Q: What does PET-OMAD-S (machine-learned potential) give for Al2Mg3Se6 in R3?
A: The formation energy is -1.01 eV per atom.

Task: estimate the DSH result for Zn4SeTe2S in Cm (-0.8% uniaxial deformation along [001]).
Answer: computed bandgap 2.15 eV

Q: What does r2SCAN meta-GGA give for SrCa2Te3 in C2/c?
A: The harmonic average of the effective mass of holes over crystal directions is 0.361 m0 and the E − E(Immm ordering) is -0.346 meV atom⁻¹.

Task: estimate the r2SCAN meta-GGA result for ordered ZnS0.6Se0.4 in R3m (-2.25% uniaxial deformation along [0001]).
Answer: unit-cell parameter a 3.906 Å, cell parameter along the c axis 46.65 Å, crystal density 4.695 g cm⁻³, mean distance to the closest neighbouring atom 2.348 Å, shortest Se–neighbor distance in the first coordination shell 2.407 Å and maximum distance from Se to its first-shell neighbors 2.434 Å

Task: estimate the r2SCAN meta-GGA result for AlMnLa2O6 in P4/mmm.
Answer: formation energy -3.26 eV per atom

Task: estimate the PET-OMat-S (machine-learned potential) result for PtFe2Mn3 in P3m1 (remark: not the ground state).
Answer: bulk elastic modulus 137 GPa

Q: What does rev-vdW-DF2 give for B2 YZn?
A: The average DOS within approximately ±0.2 eV of the Fermi level is 1.153 states/eV per atom, the average Fermi velocity is 2.923 10⁵ m/s, the G_VRH is 33.54 GPa, the isotropic Young's modulus in the Voigt–Reuss–Hill (VRH) scheme is 85.60 GPa, the elastic stiffness c11 is 93.05 GPa and the elastic stiffness c12 is 48.99 GPa.
Experimentally, it has a C11 of 99.7 GPa (single crystal, single-crystal measurement) and a C12 of 46.5 GPa (single crystal, single-crystal measurement).

Task: estimate the HSE06 hybrid DFT result for CrAsSe4 in C2/m (FM configuration).
Answer: largest single-site spin moment (m_max) 2.970 Bohr magnetons

Task: estimate the DD-RSH-CAM result for cubic CaSiO3 perovskite in Pm-3m (-1.5% uniaxial strain along [001]).
Answer: computed bandgap 7.48 eV

Q: What does r2SCAN meta-GGA give for germanium diselenide (GeSe2) in I-42d ((001) biaxial strain, ε∥ = +2.4%, ε⊥ = 0)?
A: The harmonic average of the effective mass of holes over crystal directions is 0.550 m0, the ΔE vs. the undeformed cell is 3.530 meV atom⁻¹ and the mean in-plane normal stress in the tension-positive convention is 0.787 GPa.

Task: estimate the SevenNet-l3i5+D3(BJ) (machine-learned potential) result for CsTaN2O8 in C2/m.
Answer: atomic volume 14.3 Å^3/atom

Q: What does DFT-LDA give for ordered CdSe0.2Te0.8 in I-4 ([110]–[001] shear strain: +4.5%)?
A: The electron band mass is 0.04 m0.

Task: estimate the HISS result for CuCd7 in Cmmm.
Answer: average DOS within approximately ±0.2 eV of the Fermi level 0.261 states/eV per atom

Task: estimate the HSEsol result for CdAuLaCa in F-43m.
Answer: computed bandgap 0.00 eV

Q: What does HLE16 give for orthorhombic potassium aluminate (-0.8% biaxial strain parallel to (001))?
A: The computed bandgap is 6.19 eV.

Task: estimate the r2SCAN meta-GGA result for ZnMn6Ge in P-6m2.
Answer: polycrystalline shear wave velocity 2.854 km s⁻¹ and θD from the mean sound velocity 382.9 K